First-principles data

Within r2SCAN+D4, SeTeTi (space group P2_1/m) is found to have a mean atomic volume of 25.6 Å^3/atom.
CeNaTe2 (space group I4_1/amd) was studied in r²SCAN, where its mean atomic volume equals 33.8 Å^3/atom.
Within r²SCAN, CCaSm3 (space group Pm-3m) is found to have a mean atomic volume of 28.9 Å^3/atom.
MoO7VY2 (space group Imma) was studied in r2SCAN+U, where its mean atomic volume equals 11.9 Å^3/atom.
BaCsI3 (space group Cmcm) was studied in r2SCAN+rVV10, where its mean atomic volume equals 50.6 Å^3/atom.
Ag4IrO4 (space group I4/m) was studied in r²SCAN, where its mean atomic volume equals 13.7 Å^3/atom.
magnesium ferrite (space group R3m) was studied in r2SCAN+U, where its mean atomic volume equals 10.7 Å^3/atom. When MgFe2O4 (P4122) is measured, the volume is 9.98 Å³/atom (diffraction).
Within GGA-PBE, Eu2GeRh2 (space group Immm) is found to have a mean atomic volume of 21.6 Å^3/atom.
CaRh2 (space group Fd-3m) was studied in GGA-PBE, where its mean atomic volume equals 18.0 Å^3/atom.
LiMoO6Ta (space group P4_2nm) was studied in r2SCAN+rVV10, where its mean atomic volume equals 11.0 Å^3/atom.
Within r2SCAN+U+rVV10, Cl8Fe3 (space group P-3) is found to have a mean atomic volume of 26.5 Å^3/atom.
Within r²SCAN, CuU2AsN2 (space group P63/mmc) is found to have a mean atomic volume of 16.9 Å^3/atom.
Within GGA-PBE, La2LuO6Y (space group P2_1/c) is found to have a mean atomic volume of 15.2 Å^3/atom.
Cs2NaGaAs2 (space group Ibam) was studied in GGA-PBE, where its mean atomic volume equals 33.0 Å^3/atom.
Within r²SCAN, RuSiSr8 (space group P4/nmm) is found to have a mean atomic volume of 47.0 Å^3/atom.
Co3Ta (space group P6_3/mmc) was studied in r²SCAN, where its mean atomic volume equals 11.8 Å^3/atom. Experiment gives Co3Ta (Pm-3m) a volume of 12.36 Å³/atom (diffraction).